SnGeSi2O8 (#65) was studied in PBE, where its conduction-band effective mass equals 0.28 m_e.

Within LAK, ZrP (Fm-3m) (at 7.5 GPa) is found to have a calculated electronic band gap of 0.0 eV.

Within PBEsol, Cs2Sn2Cl3Br3 (#99) is found to have an a of 5.653 Å, a c-axis length of 11.36 Å, a theoretical density of 3.883 g cm⁻³, a nearest-neighbor distance averaged over all atoms of 2.997 Å, a distance from chlorine to the closest atom in its first coordination shell of 2.717 Å and a longest Cl bond length in the first coordination shell of 2.828 Å.

TaNbVSi6 (#3) was studied in r2SCAN (remark: doubtful: the k-mesh, or the interpolation on it, may be too coarse), where its electronic DOS in a window of about ±0.2 eV centered on the Fermi energy equals 0.404 states/eV per atom.

Within SevenNet-l3i5+D3(BJ) (machine-learned potential), HfSn3S2Se6 (#156) is found to have a lowest zone-centre optic mode frequency (negative when imaginary) of 15.42 1/cm.

SiO2 (#141) (under 1.5 GPa pressure) was studied in LDA (remark: doubtful: it includes the strain energy of another functional's geometry), where its enthalpy relative to the Fd-3m phase equals -9.03 meV atom⁻¹.

Within PBEsol, InGaAl2O6 (R3) (-1.2% biaxial strain in the (10-10) plane) (remark: doubtful) is found to have a hole eff. mass (directional harmonic avg.) of 1.736 m_e.

Within LDA, GaAlAsSb (#156) (uniaxial strain ∥ [1-100]: +3.6%) is found to have a mean atomic volume of 26 Å³ per atom.

tetragonal Sr2MgWO6 ((001)-plane biaxial strain: +2%) was studied in LDA, where its calculated smallest direct gap equals 2.934 eV. When unstrained Sr2MgWO6 (I4/m) is measured, the optical gap is 3.6 eV (onset of absorption, approximate).

FeTaO2Se2 (#10) (uniaxial strain ∥ [001]: -0.75%) was studied in PET-OMat-S (machine-learned potential), where its strain energy Es equals 0.416 meV atom⁻¹ and its σ_uniaxial (tensile > 0) equals -0.931 GPa.

A two-dimensional crystal of GaSe (uniaxial ε = +0.5% along the shortest lattice translation) was studied in r2SCAN, where its electron affinity (EA) equals 3.6 eV.

Within r2SCAN, Hf3ZrTiN5 (#44) is found to have a mean atomic volume of 11 Å³ per atom.

WSiC2 (#156) (shear strain of +3% between the [11-20] and [1-100] directions) was studied in PBEsol, where its electronic DOS in a window of about ±0.2 eV centered on the Fermi energy equals 0.389 states/eV per atom, its strain energy Es equals 3.601 meV atom⁻¹ and its shearing stress (τ) equals 3.473 GPa.

In3AlN4 (#8) was studied in MACE-MPA-0 (machine-learned potential), where its mean atomic volume equals 15 Å³ per atom.

Within PBE, wurtzite InP (#186) (uniaxial strain ∥ [0001]: +3%) is found to have an a of 4.179 Å, a c-axis length of 7.103 Å, a theoretical density of 4.507 g cm⁻³, a nearest-neighbor distance averaged over all atoms of 2.584 Å, a distance from phosphorus to the closest atom in its first coordination shell of 2.584 Å and a longest P bond length in the first coordination shell of 2.627 Å. Experiment gives InP (P63mc) a = 4.142, c = 6.801 Å (nanostructure, X-ray diffraction). Experiment gives unstrained InP (F-43m) a density of 4.787 g/cm³ (300 K).

pyrite-type HInO2 was studied in PET-OMat-S+D3(BJ) (machine-learned potential), where its mean atomic volume equals 10 Å³ per atom. As measured, HInO2 (Pmn21) has a volume of 9.80 Å³/atom (diffraction).

Sc7InN8 (P2/m) (-3% biaxial strain in the (001) plane) was studied in PET-OMat-S+D3(BJ) (machine-learned potential), where its strain energy Es equals 30.83 meV atom⁻¹ and its average in-plane stress (tensile positive) equals -15.15 GPa.

Within PBE, InPb2BiO6 (Fm-3m) is found to have a formation energy per atom of -1.0 eV/atom.

PbAsO3 (#225) (under 2 GPa pressure) was studied in PBEsol, where its mean atomic volume equals 12 Å³ per atom.

Within PBEsol, In2Al3P2As3 (#160) is found to have a mean atomic volume of 24 Å³ per atom.

CdGeCS (#25) (fixed ZnGeCS cell) was studied in HSE06+D3(BJ), where its calculated smallest direct gap equals 1.160 eV.

EuGaO3 (#12) (ε = +1.6% along [100], all other strain components zero) was studied in HSE06, where its magnetization M equals 1.2 μB per atom.

Within PBE, Co4Ge7Si (C2) (+0.75% uniaxial strain along [100]) is found to have an electronic DOS in a window of about ±0.4 eV centered on the Fermi energy of 0.427 states/eV per atom, a strain energy Es of 0.370 meV atom⁻¹ and a σ_uniaxial (tensile > 0) of 1.386 GPa.

A two-dimensional crystal of WS2 (in-plane strain: +1%, biaxial) was studied in HSE06, where its calculated smallest direct gap equals 2.260 eV.

A two-dimensional crystal of Sc3In2GaSe6Te3 was studied in PBEsol (remark: doubtful), where its electron affinity (EA) equals 5.3 eV.

YC3O6H3 (#160) was studied in r2SCAN, where its calculated electronic band gap equals 4.4 eV.

Within PBEsol, cubic perovskite PbZrO3 is found to have a calculated electronic band gap of 2.3 eV.

Within GW (G₀W₀@PBEsol), GeSiO4 (#65) (ε_biax = +1% in the (100) plane, all other strains zero) is found to have a calculated smallest direct gap of 4.697 eV.

Within PBE, HfGeO4 (#115) (remark: doubtful) is found to have a ⟨ε∞⟩ of 5.879 and an isotropically averaged refractive index n(λ → ∞) of 2.425.

ScGe2SbTe5 (P3m1) (-3% biaxial strain in the (0001) plane) was studied in PBE, where its calculated electronic band gap equals 0.2 eV.

ReMoO5 (Cc) (at 8 GPa) was studied in PBE, where its calculated electronic band gap equals 0.0 eV.

Within LDA, 3C-AlN is found to have a mean atomic volume of 10 Å³ per atom. As measured, AlN (P63mc) has a volume of 10.43 Å³/atom (diffraction).